Simulation summary

## Mo3S4Se2 [Cm], at 2 GPa
r²SCAN+D3(BJ) results
mean atomic volume: 18.0 Å^3/atom

## MoWPt4Si6 [Pm], -3% biaxial strain in the (001) plane
r2SCAN results
mean atomic volume: 14.2 Å^3/atom

## Li2C2N2SeS [P1], P1 order with 67% unlike pairs
r2SCAN results
remark: doubtful: the cell isn't fully relaxed
mean atomic volume: 21.8 Å^3/atom

## SrCaS2O8 [R-3]
PBEsol results
mean atomic volume: 12.8 Å^3/atom

## MgGa2SiAs4 [Fmm2]
r2SCAN results
mean atomic volume: 23.1 Å^3/atom

## Ag2CO3 [P21/m], +1.5% uniaxial strain along [100]
PBEsol results
mean atomic volume: 12.4 Å^3/atom
observed: unstrained Ag2CO3 (P21/m): volume 12.57 Å³/atom (diffraction)

## KSnH [P21/m]
PET-OMat-S (machine-learned potential) results
mean atomic volume: 28.6 Å^3/atom

## CdHg7S6Se2 [P3m1]
MACE-MPA-0 (machine-learned potential) results
mean atomic volume: 28.0 Å^3/atom

## Zr4HfAlN6 [C2/m]
HSE06 results
mean atomic volume: 12.8 Å^3/atom

## AgHg2InSe2S2 [Fmm2]
PBEsol results
mean atomic volume: 26.3 Å^3/atom

## Eu2H3I [P-3m1]
r2SCAN results
mean atomic volume: 18.3 Å^3/atom

## Pd4Zn3Al [I4/mmm]
PBEsol results
mean atomic volume: 13.8 Å^3/atom

## VZrPtS6 [P3m1]
rev-vdW-DF2 results
mean atomic volume: 19.4 Å^3/atom

## PtAu2Fe4 [Cmmm]
PBEsol results
mean atomic volume: 13.9 Å^3/atom

## BaSrLuFeO6 [F-43m]
PBEsol results
mean atomic volume: 12.8 Å^3/atom

## Nb4Ni3 [P6/mmm]
r2SCAN results
mean atomic volume: 14.6 Å^3/atom

## Ba4Ni [Fdd2], -1% biaxial strain in the (001) plane
PET-OMat-S (machine-learned potential) results
mean atomic volume: 51.0 Å^3/atom

## Pd3Cu2In2 [R-3m], +1% biaxial strain in the (0001) plane
HSEsol results
mean atomic volume: 15.7 Å^3/atom

## C10H8BrN3O2 [P21/m], -1% biaxial strain in the (001) plane
r²SCAN+D3(BJ) results
mean atomic volume: 10.4 Å^3/atom
observed: unstrained C10H8BrN3O2 (P21/m): volume 11.20 Å³/atom (250 K, diffraction)

## WNb2S6 [P-6m2]
r²SCAN+D3(BJ) results
mean atomic volume: 19.3 Å^3/atom

## Sr2RuS4 [I4/mmm], at 1 GPa
WC results
mean atomic volume: 22.2 Å^3/atom

## LiSeAsS [Cm]
GAM results
mean atomic volume: 23.1 Å^3/atom

## La3AgO6 [P2/m]
PBEsol results
mean atomic volume: 15.1 Å^3/atom

## In2Al4AsPSb4 [Cm]
PBEsol results
mean atomic volume: 28.3 Å^3/atom

## Hf2CoGe [P21/m]
r2SCAN results
mean atomic volume: 17.2 Å^3/atom

## Zr3SnN [Cmcm]
PBEsol results
mean atomic volume: 17.9 Å^3/atom

## ordered Hf2Te0.5S0.5 [Amm2]
PBEsol results
mean atomic volume: 20.8 Å^3/atom

## MgSn2Se2Te [Fmm2]
PBEsol results
mean atomic volume: 26.2 Å^3/atom

## Mo3Pt5 [P4/mmm]
PBEsol results
mean atomic volume: 14.9 Å^3/atom

## MnPd8 [I4/mmm]
PET-OMat-S (machine-learned potential) results
mean atomic volume: 15.2 Å^3/atom

## IrCu7 [P4/mmm]
r2SCAN results
mean atomic volume: 11.9 Å^3/atom

## CrCdO6I [P-31c], no spin
r2SCAN results
mean atomic volume: 12.2 Å^3/atom